Computed values

Formula & Space group & Case & Functional & Remark & Theoretical minimum direct band gap [eV] & measured \\
\hline
ScTaO4 & P-4m2 & - & HSE06 & - & 4.287 & - \\
hexagonal MoSeTe & P6_3mc & biaxial ε∥ = +1.5%, (0001) plane & GLLB-SC & - & 1.380 & - \\
orthorhombic ordered Mg0.25Zn0.75O & Amm2 & - & GW (G₀W₀@PBE) & - & 2.785 & Mg0.25Zn0.75O (alloy, P63mc): band gap 3.83 eV (film, optical absorption) \\
tetragonal ordered Sn0.5Ge0.5O2 & I-4m2 & - & HSE06 & - & 3.208 & - \\
Sb2Te3 & - & 2D sheet, biaxial in-plane strain ε = -0.5% & HSE06 & - & 1.149 & - \\
GeSi5N8 & Pm & -3.6% biaxial strain in the (100) plane, other dimensions held & PBEsol & - & 4.665 & - \\
GeSi2O6 & C222 & - & HSE06@PBE & - & 6.601 & - \\
MoO3 & - & sheet, +0.5% biaxial strain in its plane & PBEsol & doubtful & 2.607 & - \\
monoclinic Ge2HfO8Ti & C2/m & biaxial ε∥ = -1%, (010) plane & HSE06 & - & 3.127 & - \\
hexagonal MoS4Sn & P-6m2 & biaxial ε∥ = -1%, (0001) plane & B3LYP & - & 2.267 & - \\
monoclinic GeHfO8PbSi & P2 & - & HSEsol & - & 3.134 & - \\
trigonal HfS5Se5Sn3Zr & P3m1 & - & PBE & - & 0.841 & - \\
trigonal Ga3InS2Se2 & P3m1 & at 4.5 GPa & HSE06@PBE & - & 1.932 & - \\
rhombohedral AlGaIn2O6 & R3 & under uniaxial strain of +3% in the [0001] direction & PBE & - & 1.864 & - \\
hexagonal GaO3Sc & P6_3/mmc & - & GW (G₀W₀@PBE) & - & 4.813 & - \\
orthorhombic Ga2LiNaSe4 & C222_1 & under uniaxial strain of +1% in the [010] direction & B3LYP & - & 3.178 & - \\
BaSrTi2O6 & Fm-3m & +1.5% biaxial strain in the (001) plane & PBE0 & - & 3.853 & BaSrTi2O6 (alloy, Pm-3m): smallest direct gap 3.96 eV (film, optical transmittance) \\
cubic O3Sc2 & - & - & PBE0 & - & 6.409 & band gap 6.0 eV (cubic) \\
SnGeSSe3 & P3m1 & +1% uniaxial strain along [1-100] & HSE06 & - & 1.149 & - \\
monoclinic Br3CsI3RbTi & C2 & - & PBEsol & - & 0.735 & - \\
rhombohedral MgOS & R3m & biaxial ε∥ = -0.8%, (0001) plane & HSE06 & - & 0.497 & - \\
monoclinic Al2GaInO6 & Cm & biaxial ε∥ = +1%, (001) plane & r2SCAN+rVV10 & - & 2.469 & - \\
SnTe2Zn & - & 2D sheet & PBEsol & - & 1.171 & - \\
tetragonal ordered Ge0.5Sn0.5O & P4mm & - & PBE0@PBE & - & 3.445 & - \\
monoclinic AgAu6RbS4 & Cm & - & LDA & - & 0.862 & - \\
cubic PtSiTi & F-43m & - & PBE & - & 1.760 & - \\
K6ZnS4 & P63mc & +0.75% uniaxial strain along [11-20] & LDA & - & 1.842 & - \\
tetragonal MgO3Zn2 & I-4m2 & biaxial ε∥ = +0.5%, (100) plane & HSE06@PBE & - & 3.204 & MgO3Zn2 (alloy, P63mc): band gap 3.99 eV (film, optical transmission) \\
WSSe & - & sheet & PBE & - & 1.698 & - \\
tetragonal AlC2HgLu & P-4m2 & - & PBE & doubtful: the gap is so narrow that the bands may be crossed or inverted & 0.646 & - \\
monoclinic ordered Ge0.5Si0.5O2 & P2_1/c & - & GW (G₀W₀@PBE) & - & 5.024 & - \\
monoclinic ordered Ga1.5Al0.5O3 & Cm & - & PBE+D3 & - & 2.525 & Ga1.5Al0.5O3 (alloy, monoclinic beta, C2/m): band gap 5.15 eV (film, XPS energy loss onset) \\